First-principles data

AsSeCl, free-standing 2D crystal; LDA; calculated widest gap near the Fermi level 1.179 eV; calculated gap between filled and empty levels 1.179 eV
Sn3GeO5 (space group No. 4); HISS; calculated widest gap near the Fermi level 2.688 eV; calculated gap between filled and empty levels 2.688 eV
ordered Ga0.75Al0.25Se (space group No. 186), neutral Se monovacancy (VSe) (site 4 of 4), 48-atom host supercell; HSE06+D3(BJ); calculated widest gap near the Fermi level 0.995 eV; calculated gap between filled and empty levels 0.995 eV
Ga3PAsSb (space group No. 115), Bi at the As position (BiAs), substituted fraction x = 1/4; HSE06; calculated widest gap near the Fermi level 0.839 eV; calculated gap between filled and empty levels 0.839 eV
Cs2CaCd2O4 (space group C2/m); r²SCAN; calculated widest gap near the Fermi level 1.875 eV; calculated gap between filled and empty levels 1.875 eV
PbCd3S4 (space group No. 8); HSE06; calculated widest gap near the Fermi level 2.182 eV; calculated gap between filled and empty levels 2.182 eV
NaHgBiF6 (space group No. 143), neutral F monovacancy (VF) (next to 2 Bi, 8 F, 1 Hg and 1 Na), 27-atom host supercell; LC-ωPBE (remark: doubtful); calculated widest gap near the Fermi level 6.529 eV
CdI2-type SnSe2; r2SCAN+rVV10; calculated widest gap near the Fermi level 0.869 eV; calculated gap between filled and empty levels 0.869 eV; vs observed: band gap = 1.0 eV (1T layered hexagonal (trigonal), optical absorption)